First-principles data

1. MoWS$_{3}$Se, $\mathrm{As_{S}}$ center (site 2 of 3) in a sheet, 8.33% As doping: HSE06 (remark: doubtful) vacuum work function 5.79 eV
2. NiLi$_{2}$O$_{2}$ (P$\bar{3}$m1), (0001) face, slab thickness = 9.9 Å: HSE12s valence band maximum below the vacuum level 4.37 eV
3. VScO$_{4}$ (Cmcm): GW (G₀W₀@PBEsol) calculated widest DOS gap near the Fermi level E$_{F}$ 5.402 eV, calculated HOMO-LUMO gap 5.402 eV; vs expt.: VScO4 (I41/amd): optical gap 3.49 eV (77 K, lowest band of the luminescence excitation spectrum)
4. MnAgZn (P4/nmm), (110) surface, 3.9 Å film: HSE06 calculated VBM–CBM gap 0.00 eV
5. SnAu$_{3}$La$_{3}$Mg$_{2}$ (Amm2), (010) face, slab thickness = 19.6 Å: HISS calculated VBM–CBM gap 0.00 eV
6. ScYC$_{3}$N$_{6}$ (Cm): r2SCAN mean bond length at the Y site for 7-fold coordination 2.403 angstrom, mean bond length at the Sc site for 7-fold coordination 2.323 angstrom
7. FeMgCs$_{2}$H$_{6}$ (P$\bar{3}$m1): r2SCAN ΔE$_{f}$ -0.30 eV atom⁻¹
8. GaIn$_{3}$Se$_{2}$S$_{2}$ (P3m1), neutral $\mathrm{Vac_{In}}$ center (site 5 of 6), simulation box of 48 atoms: DD-r2SCANH calculated HOMO-LUMO gap 0.000 eV
9. CuAl2O4 (Fd-3m), Nb substituting for Al, 1 in 8: PBEsol ΔE$_{sub}$ -0.01 eV
10. InGaP2 (R-3m), (11-20) surface, 9.9 Å film: HSE06 electron affinity 3.94 eV
11. Mo$_{3}$W (Fm$\bar{3}$m), (110) face, slab thickness = 6.7 Å: EAM (force field) surface energy per unit area 2.29 J m⁻²
12. UOTe (P4/nmm), Cl substituting for O, 1 in 8: rVV10+U (remark: doubtful) density of states within about 0.4 eV of the Fermi energy 0.226 states/eV per atom, spin polarization near the Fermi level 47.78 %